Simulation summary

Compound, Space group, Case, Method, Volume [Å^3/atom], measured
orthorhombic CdO4Zn3, "Amm2, No. 38", -, DFT (r2SCAN), 13.5, -
tetragonal CdHgS2, "I-42d, No. 122", -, CAM-B3LYP, 25.9, -
In5P3Sb2, R3m, -, HISS, 28.6, -
rhombohedral AlAs2Ga4P3, "R3m, No. 160", -, DFT (r2SCAN), 21.3, -
hexagonal AsC2SnTa4, "P-6m2, No. 187", -, DFT (r2SCAN), 15.0, -
orthorhombic AgAl7, "Cmmm, No. 65", -, DFT-PBEsol, 16.3, -
B2 CoAl, Pm-3m, -, DFT (LDA), 10.8, -
tetragonal CaCo2PbSi, "I4mm, No. 107", -, MACE-MPA-0 (machine-learned potential), 18.2, -
La2InGa, Fm-3m, -, DFT (LDA), 27.3, -
Pd2LiSn, Fm-3m, -, MACE-MPA-0 (machine-learned potential), 16.0, volume = 15.36 Å³/atom (diffraction)
cubic F3Pb, "Fm-3m, No. 225", -, PET-MAD-S 1.6 (machine-learned potential), 23.1, -
trigonal GeSi, "P-3m1, No. 164", -, Tersoff (force field), 21.3, -
Hg3SeTe2, I-4m2, -, PET-MAD-S 1.6+D3(BJ) (machine-learned potential), 32.9, -
AlIn2Te2S2, Cm, -, HISS, 25.1, -
cubic AsPdY, "F-43m, No. 216", -, PET-OMAD-S+D3(BJ) (machine-learned potential), 20.1, -
orthorhombic MoSi2, "Cmcm, No. 63", -, HSEsol, 13.2, MoSi2 (I4/mmm): volume = 13.42 Å³/atom (diffraction)
cubic HfMoTiZn, "F-43m, No. 216", -, hybrid DFT (HSE06), 16.9, -
A15 Cr3Pt, -, at 4.5 GPa, DFT (r2SCAN), 12.3, Cr3Pt (Pm-3n) at ambient pressure: volume = 13.08 Å³/atom (diffraction)
tetragonal AuPd3, "I4/mmm, No. 139", "(100) biaxial strain, ε = -1.5%", PET-OMat-S (machine-learned potential), 15.8, -
orthorhombic AuP3Si2, "Imm2, No. 44", -, DFT-PBEsol, 18.9, -
triclinic CdGa2N8P2Zn3, "P1, No. 1", -, PET-MAD-S 1.6 (machine-learned potential), 11.0, -
monoclinic AuClCs4I2, "P2/m, No. 10", -, PBEsol+D3, 48.3, -
orthorhombic BiCsNa2, "Pmmn, No. 59", -, DFT-PBEsol, 39.9, -
cubic HfLiPtTl, "F-43m, No. 216", -, DFT-PBEsol, 17.0, -